{"formula": "In₃Al₂P₃Sb₂", "sg": "Imm2", "case": "uniaxially strained by +1% along [100]", "xc": "MACE-MPA-0 (machine-learned potential)", "volume per atom [Å³ per atom]": 27.6}
{"formula": "monoclinic ZrO₂", "sg": "P2₁/c", "case": "+2.25% shear, axes [100] and [010]", "experimental value": "unstrained ZrO2 (P21/c): band gap = 5.5 eV", "xc": "vdW-DF2", "calculated band-gap energy [eV]": 3.49}
{"formula": "MnFe₂Ni", "sg": "P4/mmm", "xc": "vdW-DF-cx", "remark": "doubtful", "net spin moment [Bohr magnetons per atom]": 0.70}
{"formula": "NaCuI₆", "sg": "P1̄", "xc": "HSE06", "Debye temperature from elastic constants [K]": 81.45}
{"formula": "Mo₂WCo₅Ni₄", "sg": "Pmm2", "case": "at a pressure of 4 GPa", "xc": "vdW-DF-C09", "density of states within about 0.4 eV of the Fermi energy [states/eV per atom]": 1.119}
{"formula": "KCdInCl₆", "sg": "P312", "xc": "PBEsol", "minimum optical phonon frequency ω_min at the Γ point (imaginary modes negative) [cm⁻¹]": 50.24, "average electronic part of the relative permittivity": 2.905, "directionally averaged long-wavelength refractive index": 1.704, "extraordinary minus ordinary refractive index": -0.119}
{"formula": "Mg₃Pb₃Se₅Te", "sg": "P3m1", "xc": "r2SCAN", "volume per atom [Å³ per atom]": 32.9}
{"formula": "Mg2ZrGeO6", "sg": "R3", "xc": "HSE06", "calculated band-gap energy [eV]": 6.00}